According to r2SCAN, NbSi2C3 (P3m1) (at 9 GPa) has a density of states within about 0.4 eV of the Fermi energy of 0.202 states/eV per atom.
At the r2SCAN+D3(BJ) level, Te3As4 (R-3m) (+3% uniaxial strain parallel to [0001]) shows an elastic strain energy of 1.781 meV/atom and a uniaxial stress σ (positive in tension) of 0.729 GPa.
At the r2SCAN level, AlSnIr2Fe2Ti2 (P-4m2) (-3% uniaxial strain parallel to [110]) shows a magnetic moment per atom of 0.13 μ_B/atom.
According to N12, YGeTaO6 (P312) has a cell volume per atom of 11.9 Å3/atom.
According to r2SCAN, SrGeH6 (Fm-3m) has a bulk modulus K of 28 GPa.
According to MS1, Sc6CuGa2 (P-62m) (remark: doubtful: it includes the strain energy of another functional's geometry) has a ΔH_f of -0.37 eV atom⁻¹.
According to r2SCAN, AuPd2Pt (P4/mmm) (+1% isotropic strain within the (001) plane) has a cell volume per atom of 15.7 Å3/atom.
According to r2SCAN, Cs2PdF3Br (Amm2) (-0.75% biaxial strain in the (001) plane) has a cell volume per atom of 25.9 Å3/atom.
At the PBEsol level, Ru5ZrSi4 (P4/mmm) (under +2.25% shear between [001] and [100]) shows a density of states within about 0.2 eV of the Fermi energy of 0.396 states/eV per atom, an elastic strain energy of 0.727 meV/atom and a shear stress of 0.914 GPa.
In the lab, unstrained GaSe (hexagonal, P63/mmc) shows an electron mass of 0.5 m_e (in the basal plane). At the r2SCAN+D3(BJ) level, gamma-GaSe (uniaxial [11-20] strain of +1.5%, laterally clamped) shows a m_e* of 0.14 m0.
At the vdW-DF2 level, Sn2TiIn3O6 (C2/c) (remark: doubtful: it includes the strain energy of another functional's geometry) shows a relative energy taking the C2/m atomic ordering with 67% unlike-species pairs as zero of -23.19 meV/atom.
At the PBEsol level, ordered Ge1.5Si1.5N4 (R3) (+3% uniaxial strain parallel to [0001]) shows a m_e* of 0.32 m0.
According to r2SCAN, CuCo9WTi (R3m) (+1.5% uniaxial strain parallel to [1-100]) (remark: doubtful) has a cell volume per atom of 11.4 Å3/atom.
At the HISS level, CrCa2N3 (P-1) shows a calculated direct band gap of 2.716 eV.
According to LDA, W3ReO12 (I4mm) has a ΔH_f of -2.38 eV atom⁻¹.
At the PBEsol level, Zr2LaKO6 (C2/m) shows a m_e* of 0.59 m0.
According to RPA@r2SCAN, Rb2TeO2F4 (I4/m) has a ΔH_f of -2.21 eV atom⁻¹.
According to LDA, Ru5Cu3Ni (Imm2) (+1% isotropic strain within the (001) plane) has a density of states within about 0.2 eV of the Fermi energy of 0.971 states/eV per atom.
According to AM05, In2LaCsCl6 (R3) has a ΔH_f of -1.74 eV atom⁻¹.
At the r2SCAN level, Ni2Pt3Co2 (I4mm) (uniaxial [110] strain of +2.4%, laterally clamped) shows a mean NN distance of 2.551 Å and a longest Co–X distance (X = first-shell neighbor) of 2.701 Å.
Measurements on NiTa2 (I4/mcm) find a volume of 15.69 Å³/atom (diffraction). At the r2SCAN level, CuAl2-type NiTa2 shows a cell volume per atom of 15.5 Å3/atom.
At the HSE06 level, Ni2UP2 (I4/mmm) (uniaxial [110] strain of +2.25%, laterally clamped) shows a magnetic moment per atom of 0.50 μ_B/atom.
According to HSE06, Al4Cu2Ir (Cmmm) has a bulk modulus K of 143 GPa.
At the r2SCAN level, RhRu7 (P-6m2) shows a density of states within about 0.2 eV of the Fermi energy of 0.801 states/eV per atom.
At the SevenNet-0 (machine-learned potential) level, BaPdCuGa (R3m) shows a lowest optical-branch frequency at the BZ center (negative for an imaginary mode) of 54.63 cm⁻¹.
At the rVV10 level, MoTiNbS6 (P3m1) (-2% isotropic strain within the (0001) plane) (remark: doubtful: the average over energy may be far from the value at the Fermi level itself, and can even change the other way) shows a density of states within about 0.2 eV of the Fermi energy of 0.446 states/eV per atom.
At the HSE06 level, Sr2As2O2Se3 (C2/m) (in the Sr2Sb2O2Se3 lattice) shows a mean NN distance of 2.257 Å and an average As-site bond length (first coordination sphere) of 1.750 Å.
According to PBEsol, InAg4Sc5 (P4/mmm) has a density of states within about 0.2 eV of the Fermi energy of 0.846 states/eV per atom.
According to LAK, TaPt6Sn (P4/mmm) (-4.5% biaxial strain in the (001) plane) has a density of states within about 0.2 eV of the Fermi energy of 0.574 states/eV per atom.
At the SevenNet-0 (machine-learned potential) level, BiSc2SbO6 (R3) shows a ΔH_f of -2.42 eV atom⁻¹.
According to r2SCAN+SOC, B2AsBi (R3m) has a cell volume per atom of 17.0 Å3/atom.
At the MACE-MPA-0+D3(BJ) (machine-learned potential) level, Ag2Cs4AsP (Amm2) shows a lowest optical-branch frequency at the BZ center (negative for an imaginary mode) of 47.93 cm⁻¹.